Simulation summary

When monoclinic F3InNa in C2/m is calculated with r²SCAN, the enthalpy of formation is -2.69 eV atom⁻¹.
When triclinic Cl6Na2TlV in P1 is calculated with r2SCAN+U+rVV10, the magnetization is 0.092 T.
We ran r2SCAN+rVV10 shifted to the HSE06 gap on monoclinic Cl7Cs4Np in C2/m and found that its long-wavelength refractive index is 1.60, its electronic dielectric constant is 2.57, its refractive index at a wavelength of 589 nm is 1.62, its birefringence in the long-wavelength limit is 0.022, its birefringence at 589 nm is 0.025 and its Vd is 45.
When tetragonal Ga3Ni12V in P4/mmm is calculated with r²SCAN, the V 3d contribution to N(EF) in states per eV per V atom is 0.34, the Ni 3d contribution to N(EF) in states per eV per Ni atom is 0.60, the Ga 4s contribution to N(EF) in states per eV per Ga atom is 0.059 and the Ga 4p contribution to N(EF) in states per eV per Ga atom is 0.10.
When Cs2EuP4O12 in I-4 is calculated with r²SCAN, the 3p-projected electron count per P site in the occupied bands is 0.8, the occupied P 3p band center relative to the valence band maximum is -8.87 eV, the 2p-projected electron count per O site in the occupied bands is 4.6 and the occupied O 2p band center relative to the valence band maximum is -7.26 eV.
We ran r2SCAN+rVV10 shifted to the HSE06 gap on monoclinic HoRb2SmTe4 in P2/m (remark: 4f levels left out) and found that its calculated onset energy in excess of the band gap Eg is 0.84 eV, its photon energy at which the direct absorption coefficient reaches 10 μm⁻¹ is 2.85 eV, its α at 589 nm (direct transitions only) is 0.060 per μm and its ideal solar cell efficiency η (thickness L = 0.5 μm, direct absorption) is 7.4 %.
We ran r2SCAN+U+rVV10 on trigonal Br8CuKMn2 in P-3 and found that its Cu 3d contribution to N(EF) in states per eV per Cu atom is 0.28, its Mn 3d contribution to N(EF) in states per eV per Mn atom is 0.049 and its Br 4p contribution to N(EF) in states per eV per Br atom is 0.17.
When rhombohedral Hf4MnS8 in R-3m is calculated with r²SCAN, the shortest Hf–S bond length is 2.53 angstrom and the shortest Mn–S bond length is 2.58 angstrom.
We ran r²SCAN on monoclinic AuRhSr2 in P21/m and found that its real part of the dielectric constant at a wavelength of 633 nm is 1.1 and its imaginary relative permittivity (2nk) at 633 nm is 15.
We ran r2SCAN+U on triclinic CaO6Sc2V in P1 and found that its mean Bader effective charge QB of Ca is 1.57 e, its mean Bader effective charge QB of Sc is 2.09 e, its mean Bader effective charge QB of V is 2.21 e and its mean Bader effective charge QB of O is -1.33 e.
When Dy6Ni2Ga in Immm is calculated with r²SCAN, the distance between nearest nickel atoms is 2.41 angstrom, the shortest Dy–Ni bond length is 2.69 angstrom and the shortest Dy–Ga bond length is 2.97 angstrom.
We ran r2SCAN+rVV10 on CaEuPBr in R3m and found that its shortest Ca–P bond length is 2.84 angstrom, its shortest Eu–P bond length is 2.90 angstrom and its shortest Ca–Br bond length is 3.17 angstrom.
When orthorhombic Ge12La4Ni3 in Pmm2 is calculated with r²SCAN, the mean Bader basin volume V_Bader of La is 21.6 Å^3, the mean Bader basin volume V_Bader of Ni is 14.3 Å^3 and the mean Bader basin volume V_Bader of Ge is 21.3 Å^3.
When Ca2PuTiN4 in P2/m is calculated with r²SCAN, the magnetization is 0.44 T and the spin polarization at EF is 84 %.
We ran r²SCAN on CaCd4O5 in I4/m and found that its me* is 0.22 m_0.
We ran r²SCAN on triclinic MnNa3S6Ti2 in P-1 and found that its electron effective mass at 9° from [1−10] is 0.97 m_0, its electron effective mass at 15° from [11−1] is 2.5 m_0 and its electron effective mass at 14° from [111] is 8.3 m_0.
When orthorhombic IrLa2Si3 in Fmmm is calculated with r²SCAN, the real part of the dielectric constant at a wavelength of 633 nm is 8.5 and the imaginary relative permittivity (2nk) at 633 nm is 18.
We ran r2SCAN+rVV10 on orthorhombic HfSbTe in Immm and found that its elastic modulus c11 is 136 GPa, its elastic modulus c12 is 25.9 GPa, its elastic modulus c13 is 71.5 GPa, its elastic modulus c22 is 225 GPa, its elastic modulus c23 is 37.9 GPa and its elastic modulus c33 is 138 GPa.
We ran r²SCAN on monoclinic ordered Ni5Ga1.5Al1.5 in Pm and found that its 3d-projected electron count per Ni site in the occupied bands is 8.9, its centroid of the occupied Ni 3d PDOS (EF = 0) is -2.22 eV, its 4s-projected electron count per Ga site in the occupied bands is 1.2, its centroid of the occupied Ga 4s PDOS (EF = 0) is -7.81 eV, its 4p-projected electron count per Ga site in the occupied bands is 2.5 and its centroid of the occupied Ga 4p PDOS (EF = 0) is -4.61 eV.
We ran r2SCAN+rVV10 on Ta4Pd3S16 in C2/m and found that its maximum ρλ over the transport axes is 877 ×10⁻¹⁶ Ω m².
We ran r²SCAN on Sn2Ge2O7 in P-1 and found that its elastic modulus c24 is -7.3 GPa, its elastic modulus c25 is 4.7 GPa, its elastic modulus c26 is 3.6 GPa, its elastic modulus c34 is -8.1 GPa, its elastic modulus c35 is 6.9 GPa and its elastic modulus c36 is -5.6 GPa.
When triclinic Cl8RbSn2Ti in P-1 is calculated with r2SCAN+U+rVV10, the μ_Ti is 0.81 Bohr magnetons.
When beta-OPb in Pbcm is calculated with HSE, the calculated Eg^dir is 3.26 eV, the calculated band-gap energy (incl. SOC) is 2.85 eV and the calculated lowest direct bandgap including spin-orbit interaction is 3.17 eV. Experimentally, it has a band gap of 2.8 eV (massicot (β), approximate value). Experimentally, OPb (P4/nmm) has a smallest direct gap of 2.84 eV (300 K, optical absorption).
We ran HSE on hexagonal BaCa2In6O12 in P-6 and found that its calculated Eg^dir is 3.62 eV and its calculated band-gap energy (incl. SOC) is 3.61 eV.